Simulation summary

PW91 run on trigonal ordered Si0.5Sn0.25Ge0.25 (space group P31m) (remark: doubtful: it includes the strain energy of another functional's geometry) finished: formation energy = 0.1 eV per atom
DFT-PBEsol run on Na2H6SeSO10 (space group P1), neutral S interstitial, 40-atom cell finished: largest shift of a host atom = 1.136 Å
DFT-PBEsol run on InP, (1 1 0) face, 6.2-Å-thick slab finished: mean distance to the nearest neighbour = 2.529 Å, distance between the film's outermost nuclei = 4.611 Å, shortest distance between two atoms = 2.511 Å
HSE06@PBE run on hexagonal ordered W0.75Mo0.25S2 (space group P-6m2), neutral V_{S} (site 3 of 4), supercell of 48 atoms finished: calculated widest gap near the Fermi level = 0.917 eV, calculated gap between filled and empty levels = 0.917 eV [experiment: W0.75Mo0.25S2 (alloy, P63/mmc): band gap = 2.27 eV (1 layer, 300 K, scanning tunnelling spectroscopy)]
PBE+D3(BJ) run on orthorhombic BiSeI (space group Pnma), neutral V_{Bi}, supercell of 24 atoms finished: mean outward shift of the defect site's first shell of neighbours = -0.556 Å, largest shift of a host atom = 1.661 Å
PET-MAD-S 1.6 (machine-learned potential) run on PdSe2 (space group Pa-3), (001) surface, 12.5 Å film finished: surface energy = 0.3 J/m²
r2SCAN+rVV10 run on rhombohedral NiBr2 (space group R-3m), two-dimensional structure, 2 monolayers finished: net magnetic moment = 0.7 μB per atom
DFT-PBE run on Zn2SiO4 phase II, (1 1 0) face, 5.0-Å-thick slab finished: ionization potential = 7.6 eV
DFT-PBEsol run on trigonal GaIn2P3 (space group P3m1), (11-20) face, 4.1-Å-thick slab finished: electron affinity = 3.7 eV
WC run on tetragonal ordered AlAs0.5P0.5 (space group P-4m2) (remark: doubtful: it includes the strain energy of another functional's geometry) finished: energy of mixing from AlP and AlAs in the F-43m structure = 6.579 meV/atom
DFT-PBE run on hexagonal BiLi3 (space group P63/mmc), (0001) face, 16.9-Å-thick slab finished: electron affinity = 2.4 eV
DFT-PBE run on ferroelectric NbLiO3 (space group R3c) finished: volume = 11 Å³ per atom [experiment: volume = 10.62 Å³/atom (293 K, diffraction)]
MACE-MPA-0 (machine-learned potential) run on TiWTe3Se, two-dimensional structure finished: energy of mixing from WTiTe4 and WTiSe4 as such sheets = -10.53 meV/atom
DFT-PBE run on orthorhombic Al2In6SbAs7 (space group Amm2) finished: density = 5.005 g/cm³, mean distance to the nearest neighbour = 2.594 Å, lattice constant a = 8.652 Å, lattice constant b = 8.683 Å, lattice constant c = 12.27 Å, mean distance from Sb to its 4 nearest neighbours = 2.750 Å
PBE+D3(BJ) run on trigonal MoTaS2Se2 (space group P3m1), P_{S} (next to 3 Mo), -1.5% biaxial strain in the (0001) plane, 1/8 doping finished: substitution energy = 1.8 eV
DFT (LDA) run on nickeline (NiAs) (space group P63/mmc), (11-20) surface, 3.6 Å film (remark: doubtful: it includes the strain energy of another functional's geometry) finished: surface energy = 1.0 J/m²